DFT results

| Compound | Space group | System | Method | Remark | Result | expt. |
|---|---|---|---|---|---|---|
| MoFeO4 | I41md, No. 109 | - | HSE06 hybrid DFT | - | calculated bandgap 1.62 eV | - |
| Zn3TeO6 | C2/c | - | r2SCAN meta-GGA | - | formation energy from the elements -1.47 eV/atom | - |
| HgNdCsTe3(010) surface | Cmcm, No. 63 | - | r2SCAN+rVV10 | 4f levels left out | E_vac − E_VBM 3.13 eV | - |
| IrNi6 | C2, No. 5 | spin-paired calculation | r2SCAN meta-GGA | - | formation energy from the elements 0.07 eV/atom | - |
| NaSr5Ni5O15 | C2 | - | r2SCAN+U | - | shear modulus G 54 GPa; E 139 GPa | - |
| AgIr | P2/m, No. 10 | - | r2SCAN meta-GGA | - | formation energy from the elements 0.04 eV/atom | - |
| HgY2S4 | I-4m2, No. 119 | - | AFQMC on cohesion (with the RPA's size correction) | - | cohesive energy from auxiliary-field quantum Monte Carlo 4.78 eV/atom; relative correlation contribution to the cohesive energy 32 % | - |
| GeIr2O5 | Cc, No. 9 | - | r2SCAN meta-GGA | - | formation energy from the elements -1.13 eV/atom | - |
| MoIn2O6 | C2/c, No. 15 | - | r2SCAN+rVV10 | - | formation energy from the elements -1.98 eV/atom | - |
| AuWTiHf | P4/nmm, No. 129 | - | r2SCAN meta-GGA | - | formation energy from the elements -0.27 eV/atom | - |
| Na4WSe4S | P-1 | no spin | r2SCAN meta-GGA | - | D_calc 3.74 g cm⁻³; cohesive energy per atom 3.47 eV/atom | - |
| VTaGe2 | Pm, No. 6 | - | r2SCAN meta-GGA | - | D_calc 9.35 g cm⁻³; signed distance to the hull of all other phases (positive above) 109 meV per atom; cohesive energy per atom 5.34 eV/atom; density of states at the Fermi level 0.34 per eV per atom | - |
| IrB | I41md, No. 109 | - | the RPA on two polymorphs (on r2SCAN's orbitals) | - | RPA total-energy difference with respect to the other phase (positive if this one is higher) 17 meV per atom | - |
| HfO2 | Pca21 | - | r2SCAN meta-GGA | - | volume per atom 11.1 Å³/atom | HfO2 (P21/c): volume 11.53 Å³/atom (diffraction) |
| Ti2Cu3LiO6 | C2/m, No. 12 | - | r2SCAN meta-GGA | - | total magnetic moment per atom 0.00 μ_B/atom | - |
| TiFeTe(100) surface | F-43m, No. 216 | spin-paired calculation | r2SCAN meta-GGA | - | surface energy 1.94 J/m2 | - |
| HfCa4As4 | Cm, No. 8 | - | r2SCAN meta-GGA | - | formation energy from the elements -1.32 eV/atom | - |
| Mn3AgAsTe2 | Imm2 | - | r2SCAN+rVV10 | the magnetic order is undecided | maximum local magnetic moment 4.34 μ_B; saturation magnetization 0.00 T; magnetic energy difference ΔE = E_other − EFM (lowest-energy other order) -291 meV per magnetic atom | - |
| Ag2GeMo2S3 | Pm | - | r2SCAN+rVV10 | - | D_calc 6.64 g cm⁻³; signed distance to the hull of all other phases (positive above) 181 meV per atom; cohesive energy per atom 4.36 eV/atom; density of states at the Fermi level 0.12 per eV per atom | - |
| Pd5CoGe2Si | Amm2, No. 38 | - | r2SCAN meta-GGA | - | volume per atom 14.4 Å³/atom | - |
| Fe5B3(001) surface | I4/mcm, No. 140 | alt. termination | r2SCAN meta-GGA | - | surface energy 2.63 J/m2 | - |
| CoF2 | Pbcn, No. 60 | - | r2SCAN+U | - | D_calc 4.64 g cm⁻³; signed distance to the hull of all other phases (positive above) 14 meV per atom | CoF2 (tetragonal, P42/mnm): density 4.46 g/cm³ |
| NbAuMnS4 | P3m1, No. 156 | - | r2SCAN+rVV10 | - | D_calc 6.08 g cm⁻³; signed distance to the hull of all other phases (positive above) 3 meV per atom; cohesive energy per atom 4.65 eV/atom; density of states at the Fermi level 0.06 per eV per atom | - |
| PtAs2O6 | P-31m | (0001) surface | r2SCAN meta-GGA | - | surface energy 0.56 J/m2 | - |